{"compound": "NaSr3GaSbAsTe2", "space_group": "P21/c", "method": "r2SCAN+rVV10", "calculated electronic band gap [eV]": 1.26}
{"compound": "Cs24Sn7As2Te22Se", "space_group": "P1", "system": "no spin", "method": "HSEsol", "calculated electronic band gap [eV]": 0.73}
{"compound": "monoclinic Ba7ZnNb16O48", "space_group": "Pm", "method": "r2SCANh", "calculated electronic band gap [eV]": 3.58}
{"compound": "hexagonal ZnWN2", "space_group": "P63/mmc", "method": "r2SCAN", "calculated electronic band gap [eV]": 0.50}
{"compound": "tetragonal BeP2 (beryllium diphosphide)", "space_group": "I41/amd", "method": "HSE06", "calculated electronic band gap [eV]": 0.41}
{"compound": "monoclinic Y7Cu16TaO32", "space_group": "C2", "method": "r2SCANh", "calculated electronic band gap [eV]": 1.21}
{"compound": "monoclinic IrTa7Nb7ReO40", "space_group": "Cm", "method": "r2SCANh", "calculated electronic band gap [eV]": 1.59}
{"compound": "orthorhombic CoPdSn2Te2", "space_group": "Pca21", "method": "r2SCAN", "calculated electronic band gap [eV]": 0.00}
{"compound": "trigonal BaCaCdGa2GeO8", "space_group": "P3", "method": "HSE06", "calculated electronic band gap [eV]": 3.59}
{"compound": "tetragonal Cu2TiF6", "space_group": "P42/mnm", "method": "HSE06", "calculated electronic band gap [eV]": 1.49}
{"compound": "tetragonal Mg13Ni4VO18", "space_group": "P4/nmm", "method": "r2SCAN+U", "calculated electronic band gap [eV]": 1.46}
{"compound": "TlScHfSe4", "space_group": "Pnma", "method": "HSE06", "calculated electronic band gap [eV]": 1.54}
{"compound": "cubic Li12CH16", "space_group": "I-43m", "method": "r2SCAN", "calculated electronic band gap [eV]": 3.31}
{"compound": "ScPt5Bi2", "space_group": "I4/mmm", "method": "r2SCAN", "calculated electronic band gap [eV]": 0.00}
{"compound": "monoclinic KCuHfTeSe2", "space_group": "C2/m", "method": "HSE06", "calculated electronic band gap [eV]": 0.48}
{"compound": "monoclinic LiCuSiS3", "space_group": "Cc", "method": "r2SCAN+rVV10", "calculated electronic band gap [eV]": 2.13}
{"compound": "orthorhombic TlIn2O3(OH)3", "space_group": "Pmn21", "method": "HSE06+D3", "calculated electronic band gap [eV]": 2.75}
{"compound": "orthorhombic WSeS (tungsten sulfoselenide)", "space_group": "Pnma", "experiment": "WSeS (P3m1): optical gap 1.89 eV (film, 1 layer, 4 K, reflectance contrast and photoluminescence)", "method": "HSE06", "calculated electronic band gap [eV]": 1.77}
{"compound": "orthorhombic UV2O8 (uranyl metavanadate)", "space_group": "Pnma", "method": "r2SCAN", "calculated electronic band gap [eV]": 2.55}
{"compound": "MgCdAs4", "space_group": "Pc", "method": "r2SCAN", "calculated electronic band gap [eV]": 1.38}
{"compound": "GeSO4", "space_group": "Pnma", "method": "HSE06", "calculated electronic band gap [eV]": 6.17}
{"compound": "C-type lutetium oxide", "experiment": "band gap 5.5 eV", "method": "HSE06", "calculated electronic band gap [eV]": 5.36}
{"compound": "monoclinic Na4AgCl6", "space_group": "Cc", "method": "HSE06", "calculated electronic band gap [eV]": 1.53}
{"compound": "trigonal MgRh2Ge2", "space_group": "P-3m1", "method": "HSE06", "calculated electronic band gap [eV]": 0.00}